Simulation summary

When rhombohedral C2CrTi (space group R-3m) (+1.5% biaxial strain parallel to (11-20)) is calculated with PET-OMAD-S (machine-learned potential), the volume is 9 A^3/atom.
We ran Tersoff (force field) on monoclinic ordered Ge0.25Si0.75 (space group P2/m) (-0.5% axial strain in the [100] direction) and found that its volume is 21 A^3/atom.
We ran DFT (r2SCAN) on monoclinic Al3Mg10Tl (space group Cm) and found that its volume is 21 A^3/atom.
When orthorhombic MgO3Zn2 (space group Cmc21) is calculated with rigid-ion Morse (force field), the volume is 12 A^3/atom.
We ran PET-MAD-S 1.6 (machine-learned potential) on Hf2ZrTiN4 (space group Pmm2) (-2% biaxial strain in the (001) plane) and found that its volume is 11 A^3/atom.
We ran PET-OMat-S (machine-learned potential) on Sm2YCdZn4 (space group R-3m) (-2% uniaxial strain along [0001]) and found that its volume is 22 A^3/atom.
When orthorhombic AlB4Fe4In (space group Cmmm) is calculated with DFT (r2SCAN) (remark: not the ground state), the volume is 10 A^3/atom.
When orthorhombic N3Nb2Ti (space group Immm) (-2% axial strain in the [001] direction) is calculated with DFT-PBE, the volume is 10 A^3/atom.
We ran DFT-PBEsol on hexagonal Mg2Pd (space group P6222) and found that its volume is 19 A^3/atom.
We ran DFT (r2SCAN) on cubic Cl6CuK2Pb (space group Fm-3m) (at 1.5 GPa) and found that its volume is 26 A^3/atom.
When tetragonal Mo2W5 (space group I4/mmm) (+1.2% biaxial strain parallel to (001)) is calculated with DFT-PBE, the volume is 16 A^3/atom.
When orthorhombic ordered Hf1.5Ti0.5N (space group Amm2) (+1.2% axial strain in the [001] direction) is calculated with PET-OMat-S (machine-learned potential), the volume is 15 A^3/atom.
We ran DFT-PBE on CuAu-I ordered In0.5Ga0.5As (space group P-4m2) and found that its volume is 27 A^3/atom.
When HfNb3O8 (space group Immm) (-2.4% biaxial strain in the (001) plane) is calculated with MACE-MPA-0 (machine-learned potential), the volume is 12 A^3/atom.
When monoclinic Cu2GaO4Sc (space group C2/m) is calculated with DFT-PBEsol, the volume is 12 A^3/atom.
When rhombohedral As3GaIn3Sb (space group R3m) (+0.5% biaxial strain parallel to (0001)) is calculated with DFT-PBE, the volume is 30 A^3/atom.
We ran AM05+U on hexagonal GdN2Y (space group P-6m2) (at 10 GPa) and found that its volume is 16 A^3/atom.
When MgSn2O4 (space group Imma) is calculated with DFT (LDA), the volume is 13 A^3/atom.
We ran DFT-PBEsol on LiIn3Ga3Bi (space group P4mm) and found that its volume is 22 A^3/atom.
When cubic perovskite CsI3Pb (at 0.5 GPa) is calculated with DFT (LDA), the volume is 46 A^3/atom. In experiments on CsI3Pb (Pnma) at ambient pressure, the volume is 47.46 Å³/atom (295 K, diffraction).
When trigonal AlAsBSb (space group P3m1) is calculated with DFT-PBE, the volume is 21 A^3/atom.
We ran PET-OMAD-S (machine-learned potential) on tetragonal AlBi2O6Ti (space group I4/m) (at 3 GPa) and found that its volume is 11 A^3/atom.
We ran PET-MAD-S 1.6 (machine-learned potential) on hexagonal Na2OTe (space group P-6m2) (at 5 GPa) and found that its volume is 18 A^3/atom.
When monoclinic Cr2Eu2MoSi4 (space group P21/c) is calculated with PBE+U, the volume is 17 A^3/atom.